Simulation summary

Calculations on ordered Ga$_{0.4}$Al$_{0.6}$N in I4/mmm (under 8 GPa) with GGA-PBEsol (remark: without LO-TO splitting) yield a top zone-centre optical mode of 790 cm-1. Calculations on Cs3CuF6 in P-1 (at 4 GPa) with r2SCAN meta-GGA (remark: without LO-TO splitting) yield a top zone-centre optical mode of 531 cm-1. With MACE-MPA-0 (machine-learned potential), we obtain for Ni$_{2}$Al intermetallic in I4/mmm (remark: without LO-TO splitting) a top zone-centre optical mode of 277 cm-1. Calculations on SbB$_{4}$P$_{3}$As$_{2}$ in R3m (under 6 GPa) with GFN1-xTB (tight binding) (remark: without LO-TO splitting) yield a top zone-centre optical mode of 784 cm-1. With r2SCAN+D3(BJ)-ATM, we obtain for Rb$_{2}$PdTeSe in Imm2 (remark: without LO-TO splitting) a top zone-centre optical mode of 214 cm-1. With GGA-PBEsol, we obtain for KNa$_{2}$SbO$_{4}$ in I$\bar{4}$2m (using the RbNa$_{2}$SbO$_{4}$ cell parameters) (remark: without LO-TO splitting) a top zone-centre optical mode of 687 cm-1. Calculations on Ti8PbGe3 in Imm2 (at 7.5 GPa) with GGA-PBEsol (remark: without LO-TO splitting) yield a top zone-centre optical mode of 337 cm-1. With MACE-MPA-0 (machine-learned potential), we obtain for Ba2Sr2AsSbI2 in P2/m (remark: without LO-TO splitting) a top zone-centre optical mode of 134 cm-1. Calculations on TiMo$_{3}$S$_{6}$Te$_{2}$ in P3m1 (-1.5% equibiaxial strain in (0001)) with rVV10 (remark: without LO-TO splitting) yield a top zone-centre optical mode of 422 cm-1. Experimentally, NiSi (Pnma) has a highest zone-centre phonon of 398 cm⁻¹ (film, Raman scattering at room temperature). With GGA-PBEsol, we obtain for B20 nickel monosilicide (under uniaxial strain of -1.2% in the [001] direction) (remark: without LO-TO splitting) a top zone-centre optical mode of 389 cm-1. With r2SCAN+D3(BJ), we obtain for BSe in P-3m1 (remark: without LO-TO splitting) a top zone-centre optical mode of 1044 cm-1. With GGA-PBEsol, we obtain for CoTe5 in P2/m (at 2 GPa) (remark: without LO-TO splitting) a top zone-centre optical mode of 245 cm-1. Calculations on BaAu$_{2}$P$_{4}$ (barium gold phosphide) in Fddd with HSE06 hybrid DFT (remark: without LO-TO splitting) yield a top zone-centre optical mode of 470 cm-1. With PET-OMat-S (machine-learned potential), we obtain for Ca2BiBr in R-3m (+2% uniaxial strain along [0001], other dimensions held) (remark: without LO-TO splitting) a top zone-centre optical mode of 175 cm-1. With GGA-PBEsol, we obtain for Cs$_{2}$PoI$_{6}$ in I4/m ((001) in-plane biaxial strain of +4.5%, no out-of-plane cell relaxation) (remark: without LO-TO splitting) a top zone-centre optical mode of 137 cm-1. When Ge0.25Si0.75 (diamond-type random alloy, Fd-3m) is measured, the highest zone-centre phonon is 502 cm⁻¹ (film, 300 K, Raman scattering). With MACE-MPA-0 (machine-learned potential), we obtain for ordered Ge$_{0.25}$Si$_{0.75}$ in I$\bar{4}$2d (under uniaxial strain of -1.5% in the [100] direction) (remark: without LO-TO splitting) a top zone-centre optical mode of 406 cm-1. With r2SCAN meta-GGA, we obtain for ordered Ga$_{0.25}$Al$_{0.75}$As$_{0.25}$Sb$_{0.75}$ in R3m (under uniaxial strain of +1.5% in the [1$\bar{1}$00] direction) (remark: without LO-TO splitting) a top zone-centre optical mode of 355 cm-1. Calculations on Pt$_{2}$CuIn intermetallic in Fm$\bar{3}$m with PET-MAD-S 1.6 (machine-learned potential) (remark: without LO-TO splitting) yield a top zone-centre optical mode of 180 cm-1. Calculations on Mg$_{2}$PN$_{3}$ in Cmc2$_{1}$ with r2SCAN meta-GGA (remark: without LO-TO splitting) yield a top zone-centre optical mode of 1007 cm-1. Calculations on BeMn$_{4}$Se$_{2}$Te$_{3}$ in Cm with SevenNet-l3i5 (machine-learned potential) (remark: not the ground state; without LO-TO splitting) yield a top zone-centre optical mode of 392 cm-1. With HISS, we obtain for Ni$_{2}$AuGa intermetallic in P4/mmm (remark: without LO-TO splitting) a top zone-centre optical mode of 247 cm-1. With DFT-LDA, we obtain for ordered SnS$_{1.5}$Te$_{0.5}$ in P3m1 (remark: without LO-TO splitting) a top zone-centre optical mode of 327 cm-1. With Tersoff (force field), we obtain for ordered Si$_{0.1}$Ge$_{0.9}$ in I$\bar{4}$m2 (under uniaxial strain of -0.8% in the [110] direction) (remark: without LO-TO splitting) a top zone-centre optical mode of 433 cm-1. Calculations on ordered Hg$_{0.5}$Zn$_{0.5}$SnAs$_{2}$ in I$\bar{4}$ (using the HgZnSn$_{2}$Sb$_{4}$ cell parameters) with r2SCAN meta-GGA (remark: without LO-TO splitting) yield a top zone-centre optical mode of 171 cm-1.